Compound & Space group & System & Method & Remark & Result & expt. \\
\hline
ThNI & P4/nmm & - & HSE06+D3(BJ) & - & volume 24.4 Å³/atom & - \\
GaAl₆P₃As₄ & C2/m, #12 & - & SCAN+rVV10 & - & energy of formation -0.26 eV/atom & - \\
LuScAs2O8 & I-4 & - & DFT (PBEsol) & - & mean electron mass 0.93 m_e & - \\
Ra₂ZrSnO₆ & Fm3̄m, #225 & +2% biaxial strain in the (001) plane, other dimensions held & r²SCAN+D3(BJ) & - & theoretical smallest direct gap 3.988 eV & - \\
ordered BeCdSe₀.₅S₁.₅ & Pm, #6 & - & OFR2 & - & energy of formation -0.84 eV/atom & - \\
Rb₂H₂Te & C2/c, #15 & - & HSE06 hybrid DFT & - & theoretical smallest direct gap 3.989 eV & - \\
SrMg₂BiSb & Cmcm, #63 & - & r²SCAN+rVV10 & doubtful: it includes the strain energy of another functional's geometry & energy of mixing from SrMg2Bi2 and SrMg2Sb2 in the I4/mmm structure 0.937 meV/atom & - \\
SnGe₆C & P3m1, #156 & +2.25% uniaxial strain along [0001] & OFR2 & - & theoretical band gap 0.00 eV & - \\
Ga₂BP₃ & Cmc2₁, #36 & -0.75% uniaxial strain along [010] & DFT (PBEsol) & without LO-TO splitting & top optical phonon 708 cm-1 & - \\
ordered Sr₀.₂₅Ca₀.₇₅S & P4/mmm, #123 & -1.5% uniaxial strain along [110] & vdW-DF2 & - & energy relative to the unstrained cell 1.993 meV/atom; uniaxial stress, positive in tension -1.713 GPa & - \\
TaTi₃C₄ & Pm3̄m, #221 & - & r²SCAN+SOC & - & density of states within about 0.2 eV of the Fermi level 0.210 states/eV per atom & - \\
RhCu5 & P4/mmm & - & DFT (PBEsol) & - & lowest optical phonon at the zone centre (negative if imaginary) 91.12 cm⁻¹ & - \\
ordered Mg₀.₁₂₅Hg₀.₈₇₅S₀.₁₂₅Se₀.₈₇₅ & P3m1, #156 & on the lattice of MgCd7SSe7 & HSEsol+SOC & doubtful: so small a gap may close between the k-points & theoretical band gap 0.08 eV & - \\
ordered Ge₀.₅Si₃.₅C & R3m, #160 & -3% biaxial strain in the (0001) plane & DFT (PBEsol) & - & strain normal to the (0001) plane 1.922 % & - \\
BaMgPt₂In & I4̄m2, #119 & - & r2SCAN meta-GGA & - & volume 23.4 Å³/atom & - \\
TaAgGa & P4/nmm, #129 & - & DFT (PBEsol) & - & resistivity times mean free path, ρλ (in the basal plane) 9.798 10⁻¹⁶ Ω m²; resistivity times mean free path, ρλ (along c) 43.05 10⁻¹⁶ Ω m²; Poisson's ratio (Hill average) 0.386; longitudinal speed of sound in a polycrystal 3.870 km/s; transverse speed of sound in a polycrystal 1.669 km/s; elastic Debye temperature 219.6 K & - \\
MgS & F4̄3m, #216 & - & DFT (PBEsol) & - & volume 22.5 Å³/atom & MgS (Fm-3m): volume = 17.61 Å³/atom (diffraction) \\
RuPtZnAl & F-43m & - & HISS & - & density of states within about 0.2 eV of the Fermi level 0.194 states/eV per atom; mean Fermi velocity 11.75 10⁵ m/s; shear modulus (Hill average) 125.0 GPa; Young's modulus (Hill average) 316.1 GPa; elastic constant C11 374.8 GPa; elastic constant C12 147.6 GPa & - \\
AgHfZn₄ & P6/mmm, #191 & - & PET-OMAD-S (machine-learned potential) & without LO-TO splitting & top optical phonon 230 cm-1 & - \\
CaSn₂S₃ & P3̄m1, #164 & - & r²SCAN+SOC & - & energy of formation -1.06 eV/atom & - \\
ordered CaAs₀.₂₅P₂.₇₅ & P1, #1 & +1% biaxial strain in the (100) plane & GW (G₀W₀@PBE) & - & theoretical band gap 1.78 eV & - \\
PbSi₃CGe₃ & R3m, #160 & - & HSE06 hybrid DFT & - & volume 20.5 Å³/atom & - \\
La₂CoSi & R3m, #160 & - & BEEF-vdW & - & energy of formation -0.46 eV/atom & - \\
Cu2Al3 & P-3m1 & - & r2SCAN meta-GGA & - & resistivity from phonons at 300 K (in the basal plane) 6.140 μΩ cm; resistivity from phonons at 300 K (along c) 7.600 μΩ cm; electron-phonon coupling constant λ 0.227; electrons' mean free path at 300 K 22.43 nm & - \\